Y4Te3S4 (C2/m, #12), +3.6% shear deformation between [100] and [010] by GGA-PBEsol => minimum optical phonon frequency ω_min at the Γ point (imaginary modes negative) -32.63 cm-1, one-third of the trace of the high-frequency dielectric tensor 9.177, directionally averaged long-wavelength refractive index 3.029
CuHg2GaS4 (I-42m, #121) by HSEsol => volume 21 Å^3/atom
MoB2 (Pmmn, #59) by GGA-PBEsol => volume 9 Å^3/atom; vs measured: MoB2 (P6/mmm): volume 8.14 Å³/atom (diffraction)
InAlP2 (P-4m2, #115), -1.5% biaxial strain parallel to (100) by GGA-PBEsol => strain energy per atom 4.758 meV atom⁻¹, average in-plane stress (tensile positive) -2.242 GPa